First-principles data

CsGdZnTe₃ (#63)
functional: BLYP
lattice constant a: 4.605 Å
lattice constant b: 17.799 Å
lattice constant c: 12.174 Å
lab value: a = 4.416, b = 16.715, c = 11.699 Å (153 K, diffraction, on the paper's own axes)

potassium perchlorate (#62)
functional: revPBE+D3
lattice constant a: 8.969 Å
lattice constant b: 5.772 Å
lattice constant c: 7.379 Å
lab value: a = 8.768, b = 5.624, c = 7.204 Å (120 K, diffraction, on the paper's own axes)

3R-indium monoselenide
functional: rVV10
lattice constant a: 4.125 Å
lattice constant c: 25.059 Å
lab value: a = 4 Å (rhombohedral, X-ray diffraction)

ammonium chloride phase III
functional: revPBE+D3
lattice constant a: 3.800 Å

LiCu₃TiS₄ (#215)
functional: PBEsol
lattice constant a: 5.419 Å
lab value: a = 5.506 Å (single crystal, 293 K, single-crystal X-ray diffraction)

Fe2P-type Pt₂Ge (#189)
functional: r²SCAN-L
lattice constant a: 6.795 Å
lattice constant c: 3.569 Å
lab value: a = 6.68, c = 3.53 Å (Fe2P type)

rock-salt silver bromide
functional: OFR2
lattice constant a: 5.698 Å
lab value: a = 5.78 Å (cubic)

Na3MoO4Cl (P4/nmm)
functional: PBE+D3
lattice constant a: 7.476 Å
lattice constant c: 5.305 Å
lab value: a = 7.494, c = 5.341 Å (296 K, diffraction)

Ag2VI3O11 (Pbca)
functional: PBE+U
lattice constant a: 7.188 Å
lattice constant b: 35.715 Å
lattice constant c: 8.135 Å

orthorhombic palladium disulfide
functional: PBEsol
lattice constant a: 5.449 Å
lattice constant b: 5.529 Å
lattice constant c: 7.513 Å
lab value: a = 5.46, b = 5.541, c = 7.531 Å (powder, on the paper's own axes)

BaCuSeF (#129)
functional: r²SCANh
lattice constant a: 4.223 Å
lattice constant c: 9.165 Å
lab value: a = 4.239, c = 9.122 Å

L12 Pd₃Sn (#221)
functional: LDA
lattice constant a: 3.938 Å
lab value: a = 3.967 Å (diffraction)